Computed values

We ran WC on FeRuSe4 in P2/m and found that its bulk elastic modulus is 143 GPa.
We ran r2SCAN meta-GGA on BaGe6N8 in Imm2 and found that its directionally averaged hole effective mass (harmonic mean) is 1.296 m_0.
We ran DFT (PBEsol) on GaSc2Y2N5 in Cm and found that its heat of formation is -1.52 eV atom⁻¹.
We ran PET-OMat-S (machine-learned potential) on InAgLi2 in F-43m and found that its lowest zone-centre optic mode frequency (negative when imaginary) is 116.1 cm^-1.
As measured, SnO2 (P42/mnm) has a volume of 11.92 Å³/atom (diffraction). We ran rigid-ion Morse (force field) on rutile SnO2 in P42/mnm (started as rutile) and found that its atomic volume is 12.0 Å3/atom.
We ran DFT (PBEsol) on ordered GeSe0.5Te0.5 in Cm (+2% biaxial strain in the (010) plane, other dimensions held) and found that its electron effective mass m* is 0.23 m_0.
We ran DFT-LDA on Mg4Ir10CoNiB4 in P4/m and found that its density of states within about 0.4 eV of the Fermi energy is 0.635 states/eV per atom, its spin polarisation of the electronic states near the Fermi level is -12.31 % and its maximum spin magnetic moment on a single atom is 1.628 Bohr magnetons.
We ran DFT (PBE) on InGaAlP3 in P3m1 and found that its heat of formation is -0.40 eV atom⁻¹.